DFT results

La₂ZnPtO₆ (No. 14) | DFT-HSE06 | volume: 12.6 A^3/atom
beta-MnO₂ | r²SCAN+rVV10 | volume: 9.1 A^3/atom; vs measured: volume 9.21 Å³/atom (diffraction)
Na2HgSiTe4 (I-4) | r²SCAN+rVV10 | volume: 34.3 A^3/atom
Ca₁₆AuSi₇O₃₂ (No. 8) | DFT-r2SCAN | volume: 13.9 A^3/atom